First-principles data

tetragonal ZnSr4O5 (space group I4/mmm) / rigid-ion Morse (force field) / Voigt–Reuss–Hill shear modulus 43.70 GPa / Young's modulus E in the Hill approximation 110.8 GPa / C11 127.9 GPa / C12 67.02 GPa / C13 35.48 GPa / C33 183.5 GPa
tetragonal IrDySi3 (space group I4mm), +2% uniaxial strain along [100], other dimensions held / PET-OMat-S (machine-learned potential) / strain energy 3.567 meV per atom / σ (uniaxial, tension positive) 3.214 GPa
orthorhombic Cd4SSe2Te (space group Amm2) / PET-OMAD-S (machine-learned potential) / formation enthalpy -0.51 eV/atom
monoclinic GaInAlBSb2As2 (space group Pm) / r2SCAN / nearest-neighbor distance averaged over As atoms 2.148 Å / nearest-neighbor distance averaged over Sb atoms 2.494 Å
tetragonal mercurous fluoride (space group I4/mmm), at 4 GPa / revM06 / computed Eg 3.11 eV
CaPtZn2 (space group P4/mmm) / PBEsol / volume per atom 17.4 Å3/atom
orthorhombic MoTaB2 (space group Amm2) / r2SCAN / formation enthalpy -0.71 eV/atom
orthorhombic IrV, -1.2% uniaxial strain along [010] / PBEsol / volume per atom 13.3 Å3/atom; vs expt.: unstrained IrV (Cmmm): volume 13.67 Å³/atom (diffraction)
monoclinic CuYMgP2 (space group Cm) / r2SCAN / lattice parameter along the a axis 6.967 Å / b 4.024 Å / length of lattice vector c 6.745 Å / calculated density 4.192 g/cm3 / nearest-neighbor distance averaged over all atoms 2.521 Å / avg. distance from P to its 7 NNs 2.654 Å
In2S (space group Cmcm), -1.5% biaxial strain in the (001) plane / r2SCAN / volume per atom 24.1 Å3/atom
hexagonal InNb4B2P (space group P-6m2) / MACE-MPA-0 (machine-learned potential) / formation enthalpy -0.58 eV/atom
InAlPSb (space group R3m) / SevenNet-0 (machine-learned potential) / wavenumber of the lowest-lying optical phonon at the Brillouin zone centre (negative if imaginary) 31.54 cm-1
rhombohedral ordered PbS0.5Se0.5 (space group R-3m) / PET-OMAD-S (machine-learned potential) (remark: without LO-TO splitting) / highest phonon wavenumber at q = 0 (without LO–TO splitting) 179 cm-1
antiperovskite Mg3NAs (space group Pm-3m) / PBEsol / Poisson's ratio νH in the Hill approximation 0.178 / longitudinal sound velocity vl (polycrystalline) 7.307 km/s / speed of sound (shear waves, polycrystal) 4.574 km/s / Debye temperature derived from elastic moduli 610.0 K
monoclinic AlCoSi (space group P21/m), at 9 GPa / MS-B86bl / average DOS within approximately ±0.2 eV of the Fermi level 0.455 states/eV per atom
tetragonal ordered AlAs0.5Sb0.5 (space group I-42d), +2.4% biaxial strain in the (001) plane, other dimensions held / r2SCAN / strain energy 13.09 meV per atom / half-trace of the in-plane stress tensor (compression negative) 3.198 GPa